Computed values

- Mn5Ru [P-62m]: PBEsol calculated bandgap 0.00 eV
- rhombohedral Au<sub>2</sub>CuSn intermetallic [R3m, rhombohedral]: BEEF-vdW calculated bandgap 0.00 eV
- tetragonal gadolinium copper oxide Gd<sub>2</sub>CuO<sub>4</sub> [I4/mmm, tetragonal], uniaxial ε_[100] = -2.4%, ε<sub>⊥</sub> = 0: HSE06 calculated bandgap 0.00 eV [experiment: unstrained Gd2CuO4 (I4/mmm): optical gap 1.36 eV]
- orthorhombic SrIrNi intermetallic [Imma, orthorhombic], uniaxially strained by -0.8% along [100]: r2SCAN-L calculated bandgap 0.00 eV
- monoclinic C<sub>6</sub>N<sub>4</sub> [P2<sub>1</sub>/c, monoclinic], under 2 GPa: LMBJ calculated bandgap 2.40 eV
- triclinic indium zirconium telluride In<sub>4</sub>ZrTe<sub>4</sub> [P-1, triclinic]: LDA calculated bandgap 0.00 eV
- Cu4InSn2Sb [I4/mmm]: WC calculated bandgap 0.00 eV
- LaPdSi2 [Cmcm], +0.75% biaxial strain in the (001) plane: HSE06 calculated bandgap 0.00 eV
- monoclinic molybdenum manganese bromide MoMnBr<sub>5</sub> [C2/c, monoclinic]: rMS-RPBEl calculated bandgap 1.21 eV
- tetragonal TiW<sub>2</sub>Re<sub>4</sub> intermetallic [I4mm, tetragonal]: SCAN+rVV10 calculated bandgap 0.00 eV
- tetragonal rubidium silver niobium oxide Rb<sub>2</sub>AgNbO<sub>4</sub> [I-42m, tetragonal], cell parameters taken from Rb<sub>2</sub>KNbO<sub>4</sub>: r2SCAN calculated bandgap 2.19 eV
- C2H12F6N6Ti [C2/m]: r2SCAN0 calculated bandgap 5.50 eV
- tetragonal InY<sub>2</sub>Pd<sub>3</sub> intermetallic [P4/mmm, tetragonal]: OFR2 calculated bandgap 0.00 eV
- KAuC2N2 [R-3m]: DD-r2SCANH calculated bandgap 6.77 eV
- triclinic ReTe<sub>2</sub>Cl<sub>12</sub> [P-1, triclinic], uniaxially strained by -2.4% along [001]: HSE06 calculated bandgap 2.36 eV
- orthorhombic HfTi<sub>3</sub>C<sub>2</sub>N<sub>2</sub> [Pmmm, orthorhombic], +1% biaxial strain parallel to (001), zero out-of-plane strain: r2SCAN calculated bandgap 0.00 eV
- tetragonal Rh<sub>3</sub>Mg<sub>2</sub>In intermetallic [P4/mmm, tetragonal]: PBEsol calculated bandgap 0.00 eV
- hexagonal cadmium gold antimonide CdAuSb [P6<sub>3</sub>mc, hexagonal], cell parameters taken from MgAuSb: WC calculated bandgap 0.00 eV
- AgGaSe2 [Ibam]: sX-LDA calculated bandgap 1.77 eV [experiment: AgGaSe2 (chalcopyrite, I-42d): band gap 1.83 eV (300 K)]
- cubic Mo [Fd-3m, cubic]: MS2 calculated bandgap 0.00 eV [experiment: Mo (Im-3m): band gap 0 eV (a metal, no gap)]
- orthorhombic SrAu<sub>2</sub>GeO<sub>4</sub> [I222, orthorhombic]: HSE06 calculated bandgap 1.13 eV
- tin sulfide SnS<sub>2</sub>, two-dimensional (2D) nanosheet, both in-plane lattice constants changed by +3%: r2SCAN calculated bandgap 2.00 eV
- monoclinic yttrium gallium indium nitride Y<sub>3</sub>Ga<sub>3</sub>In<sub>2</sub>N<sub>8</sub> [P2/m, monoclinic]: r2SCAN calculated bandgap 1.55 eV
- monoclinic silver zinc telluride AgZnTe<sub>2</sub> [Cm, monoclinic]: r2SCAN calculated bandgap 0.00 eV
- trigonal lithium magnesium nickel hydride Li<sub>2</sub>MgNi<sub>3</sub>H<sub>9</sub> [P-3m1, trigonal], under biaxial strain of -3% in the (0001) plane: r2SCAN calculated bandgap 0.00 eV
- triclinic CuS<sub>2</sub>O<sub>7</sub> [P-1, triclinic]: HSE06 calculated bandgap 4.00 eV
- Mg3Y3PtCu2 [P-62m], at 8 GPa: HSE06 calculated bandgap 0.00 eV
- trigonal magnesium manganese fluoride MgMnF<sub>6</sub> [P312, trigonal]: HSE06 calculated bandgap 4.97 eV
- BaSr2S3 [Immm]: r2SCAN calculated bandgap 2.75 eV
- anatase (TiO<sub>2</sub>): TASK calculated bandgap 3.06 eV [experiment: band gap 3.14 eV (anatase, powder, single-beam photoacoustic spectroscopy)]
- 24R-SiC [R3m]: r2SCANh calculated bandgap 2.70 eV [experiment: band gap 2.73 eV (24R)]
- monoclinic zirconium titanium selenide ZrTi<sub>3</sub>Se<sub>12</sub> [Cm, monoclinic], uniaxially strained by +1% along [100]: HSE06+D3 calculated bandgap 0.77 eV